DFT results

Formula & Symmetry & Case & Method & Remark & Result & experimental value \\
\hline
Zn3CuO4 & Pm-3m & - & r²SCAN+D3(BJ) & - & formation energy from the elements -1.31 eV/atom & - \\
BiAlS3 & P21/m & - & LDA & - & cell volume per atom 22.4 Å³ per atom & - \\
VCoSi & P-62m & - & SCAN & - & average DOS within approximately ±0.2 eV of the Fermi level 0.738 states/eV per atom; spin polarisation near the Fermi level 23.53 %; maximum site-projected spin moment 1.001 μB & - \\
LaAuOS & Cmme & - & PBEsol & doubtful & average high-frequency dielectric constant 9.358; directionally averaged long-wavelength refractive index 3.059 & - \\
Ca4MgSe5 & R-3m & - & SevenNet-l3i5 (machine-learned potential) & without LO-TO splitting & top zone-centre optical mode 256 1/cm & - \\
GaSnIO6 & P312 & - & SevenNet-l3i5 (machine-learned potential) & - & Hill shear modulus 36.38 GPa; polycrystalline Young's modulus (Hill) 94.93 GPa; elastic constant C11 177.5 GPa; elastic constant C12 87.52 GPa; elastic constant C13 45.86 GPa; elastic constant C33 86.00 GPa & - \\
La2C & P4/mmm & - & PBEsol & - & calculated density 6.390 g/cm^3; average nearest-neighbor distance ⟨dNN⟩ 2.620 angstrom; unit-cell edge length a 3.821 angstrom; length of lattice vector c 5.159 angstrom; mean bond length between the C site and its 6 nearest neighbours 2.661 angstrom & - \\
SrMg5 & P6/mmm & - & PBEsol & - & formation energy from the elements 0.00 eV/atom & - \\
Mg4ZnS2SeTe2 & Cm & - & r2SCAN & - & formation energy from the elements -1.21 eV/atom & - \\
Ti4Zn & I4/mmm & +2.4% biaxial strain in the (100) plane & r²SCAN+D3(BJ)-ATM & - & average DOS within approximately ±0.2 eV of the Fermi level 1.167 states/eV per atom; strain energy Es 11.20 meV/atom; average in-plane stress (tensile positive) 4.636 GPa & - \\
ScSn2TaO6 & Amm2 & - & PBEsol & - & S-wave velocity of the polycrystalline material 2.486 km s⁻¹; θD from the mean sound velocity 347.9 K & - \\
K2NaAs & F-43m & - & mBEEF & - & electron band mass 0.17 mₑ & - \\
Ta2TiMo9 & Immm & - & EAM (force field) & - & cell volume per atom 16.1 Å³ per atom & - \\
Ba2Au3Ga & Pmm2 & - & PBEsol & - & θD from the mean sound velocity 152.8 K & - \\
TaRuAs & F-43m & - & SCAN+rVV10 & - & electron band mass 0.22 mₑ & - \\
TaAl5 & Amm2 & - & PBEsol & - & cell volume per atom 16.1 Å³ per atom & - \\
AlGa2P2Sb & Cm & +1% isotropic strain within the (100) plane & AM05 & - & strain energy Es 2.091 meV/atom; average in-plane stress (tensile positive) 1.474 GPa & - \\
ZnAl2Se4 & P-42m & - & PBEsol & - & calculated smallest valence-to-conduction band gap at the same k-point 2.083 eV & ZnAl2Se4 (I-4): band gap 3.52 eV (13 K, optical energy gap) \\
SrNiF6 & R-3m & - & SCAN & - & cell volume per atom 11.9 Å³ per atom & volume 12.02 Å³/atom (diffraction) \\
SnPb3O4 & I4mm & - & PBEsol & doubtful: it relaxed to a cell whose proportions differ from the given one's by over 8% & frequency of the lowest Γ-point optical mode (negative values denote imaginary frequencies) 64.17 1/cm & - \\
PtSSe & P-3m1 & - & rVV10 & without LO-TO splitting & top zone-centre optical mode 306 1/cm & - \\
GaAl2N3 & I4/mmm & - & r²SCANh & - & calculated smallest valence-to-conduction band gap at the same k-point 5.082 eV & GaAl2N3 (alloy, P63mc): band gap 4.87 eV (film, optical transmittance and reflectance) \\
SrCa5Sb3At3 & Cm & at 6 GPa & DD-r²SCANH+SOC & - & calculated band gap 1.45 eV & - \\
Ti2Nb5 & R-3m & - & PBEsol & - & average DOS within approximately ±0.2 eV of the Fermi level 1.529 states/eV per atom; Hill shear modulus 38.90 GPa; polycrystalline Young's modulus (Hill) 108.1 GPa; elastic constant C11 217.9 GPa; elastic constant C12 144.5 GPa; elastic constant C13 132.0 GPa & - \\